| formula | symmetry | system | method | remark | result | observed |
|---|---|---|---|---|---|---|
| GaAl | Aem2 | (100) surface, 13.7 Å film | PBE | doubtful | density of states within about 0.2 eV of the Fermi energy 0.240 states/eV per atom | - |
| NbMo2 | Fmmm | (0 1 0) surface, 6.8 Å film | PBEsol | - | surface energy γ 2.99 J m⁻² | - |
| Pb3S2Se | I4/mmm | - | PBEsol | - | lowest optical phonon frequency at Γ (imaginary shown as negative) 27.52 cm-1 | - |
| HfO2 | P-3m1 | two-dimensional structure, 1 layer | HSE06@PBE | - | calculated E_gap 6.72 eV | HfO2 (phase not stated): band gap 6.0 eV (gate oxide) |
| Li2GaAlO4 | C2/m | (0 1 0) surface, 7.1 Å film | PBEsol | - | ionization potential 5.84 eV | - |
| CaPbHfTiO6 | Pm | - | PBEsol | - | average volume per atom 13.0 Å^3/atom | - |
| SnMoS4 | P2_1/m | - | LDA | - | density of states within about 0.4 eV of the Fermi energy 0.279 states/eV per atom | - |
| Ga3Sb2P | Imm2 | (0 1 0) surface, 18.7 Å film | PBE+D3(BJ) | - | calculated E_gap 0.27 eV | - |
| ZrS3 | P2_1/m | - | MACE-MPA-0+D3(BJ) (machine-learned potential) | - | formation energy from the elements -1.36 eV per atom | formation enthalpy -619.8 kJ/mol (powder, assessed value from Chemical Thermodynamics of Zirconium) |
| Fe2RuCo3Ni6 | Cm | - | MACE-MPA-0 (machine-learned potential) | - | average volume per atom 11.4 Å^3/atom | - |
| CsLiTeO4 | I-4 | - | PBE | - | average volume per atom 21.4 Å^3/atom | - |
| HfSnO4 | Cmmm | neutral O vacancy (next to 1 Hf and 2 Sn), under +3% of biaxial strain in the (001) plane ({001} on the underlying tetragonal axes), 24-atom cell, from the pure elements | PBE | doubtful: it includes the strain energy of another functional's geometry | defect formation energy 3.69 eV | - |
| HfZrSn4S8Se4 | Cm | - | PBE+D3(BJ) | - | average volume per atom 23.2 Å^3/atom | - |
| W2Mo2S7Se | Pm | neutral Se antisite on the S site (site 6 of 7), 24-atom cell, from the pure elements | PET-OMat-S+D3(BJ) (machine-learned potential) | - | defect formation energy 0.55 eV | - |
| B20 NiSi | - | (0 0 1) surface, 4.5 Å film | r2SCAN | doubtful: it includes the strain energy of another functional's geometry | surface energy γ 1.07 J m⁻² | - |
| Ta3WC2 | P3m1 | Ta-site Ti (site 2 of 3), 1 in 12 | PBEsol | - | unit cell dimension a 3.077 Å; c-axis length 9.667 Å; average nearest-neighbor distance at the 3-coordinate dopant site 2.129 Å; per-atom volume change ΔV/V0 -0.550 % | - |
| Si3C2Ge | I-4m2 | - | PBEsol | - | lowest optical phonon frequency at Γ (imaginary shown as negative) 112.8 cm-1 | - |
| rhombohedral Bi | R-3m | (11-20) surface, 9.2 Å film | PBE | - | surface energy γ 0.30 J m⁻² | Bi (phase not stated): mean surface energy 0.501 J/m² (509 to 518 K) |
| AlSb | F-43m | (1 1 0) surface, 6.6 Å film | rVV10 | - | electron affinity (EA) 4.70 eV | electron affinity 3.65 eV (single crystal, (110) face, photoelectric threshold minus gap) |
| HfNb3N4 | P-6m2 | - | PBEsol | - | density of states within about 0.4 eV of the Fermi energy 0.242 states/eV per atom | - |
| RuCoAl2 | I4/mmm | - | PW91 | doubtful | density of states within about 0.4 eV of the Fermi energy 0.490 states/eV per atom | - |
| PdPtSe4 | P21/c | - | MACE-MPA-0 (machine-learned potential) | doubtful: the cell and its end members may not have kept one structure | E_mix (ref. PdSe2 and PtSe2, both Pa-3) -3.100 meV per atom | - |
| SrHg | Pm-3m | (1 1 0) surface, 11.4 Å film | PBEsol | - | density of states within about 0.2 eV of the Fermi energy 0.847 states/eV per atom | - |
| TaW3S6Te2 | P3m1 | - | LDA | doubtful: it includes the strain energy of another functional's geometry | formation energy from the elements -0.78 eV per atom | - |
| HfVO4 | I4_1md | (1 1 0) surface, 7.1 Å film | MACE-MPA-0 (machine-learned potential) | - | surface energy γ 0.78 J m⁻² | - |
| Cs5KTe2H2 | I4/mmm | - | PET-OMat-S (machine-learned potential) | doubtful: the cell and its end members may not have kept one structure | E_mix (ref. K3TeH and Cs3TeH, both Pm-3m) 9.469 meV per atom | - |
| Li3Au | Fm-3m | - | r2SCAN | - | density of states within about 0.4 eV of the Fermi energy 0.308 states/eV per atom | - |
| W4NbMoC6 | Cm | - | PBE | doubtful: it includes the strain energy of another functional's geometry | formation energy from the elements -0.21 eV per atom | - |
| SnSi4C5 | I-4m2 | neutral C vacancy (site 3 of 3), 50-atom cell | HSEsol | - | calculated width of the largest electronic gap close to EF 1.232 eV; calculated HOMO-LUMO energy gap ΔEHL 1.232 eV | - |
| GeSi2 | C2/m | neutral Ge vacancy, 36-atom cell | HSE06 | - | total spin magnetic moment of the cell 2 Bohr magnetons; highest spin magnetic moment among all atomic sites 0.214 Bohr magnetons | - |
| Ba4ICl7 | Pm | neutral Cl vacancy (site 6 of 7), 24-atom cell | LDA | - | total spin magnetic moment of the cell 0.989 Bohr magnetons; highest spin magnetic moment among all atomic sites 0.040 Bohr magnetons | - |
| Cs2CdF4 | I4/mmm | (0 0 1) surface, 22.3 Å film | PBE | - | average nearest-neighbor distance 2.487 Å; film thickness (nucleus to nucleus) 19.34 Å; minimum interatomic distance 2.214 Å | - |